Calculated properties

Os2Zn2In [I4/mmm] by DFT-r2SCAN -> volume 14.9 Å3/atom
Gd3ScS6 [P21/m] by DFT-PBE -> volume 21.2 Å3/atom
FeBO3 [P-31c] by DFT-r2SCAN -> volume 9.0 Å3/atom; vs observed: FeBO3 (R-3c): volume 8.95 Å³/atom (diffraction)
Cs2HfF6 [Fm-3m] by DFT-r2SCAN -> volume 21.7 Å3/atom; vs observed: Cs2HfF6 (P-3m1): volume 19.65 Å³/atom (diffraction)
SrAuAl3 [I4mm] by DFT-r2SCAN -> volume 21.4 Å3/atom
ThVO4 [I41/amd] by DFT-r2SCAN -> volume 14.6 Å3/atom
CONBr [Cmc21] by r2SCAN+rVV10 -> volume 17.8 Å3/atom
Li2NiCoO4 [Imma] by r2SCAN+U -> volume 8.1 Å3/atom